At the HSE06+D3 level, B1 barium monotelluride shows a cell length a of 6.908 Å. Experiment gives it a = 6.99 Å (rock-salt, 298 K).
At the optB88-vdW level, LaNi [#63] shows a cell length a of 3.840 Å, a length of lattice vector b of 10.831 Å and a lattice parameter c of 4.367 Å. Experimentally, it has a = 3.907, b = 10.81, c = 4.396 Å (on the paper's own axes).